Simulation summary

silica (P-4m2) by r2SCAN => bulk modulus 91 GPa, shear modulus 18 GPa, Young's modulus 51 GPa [experimental value: SiO2 (P3221): shear modulus = 44.1 GPa (single crystal, Hill average of measured single-crystal constants); SiO2 (amorphous, fused quartz): bulk modulus = 36.4 GPa (ultrasonic); SiO2 (amorphous, vitreous): Young's modulus = 73 GPa (298 K)]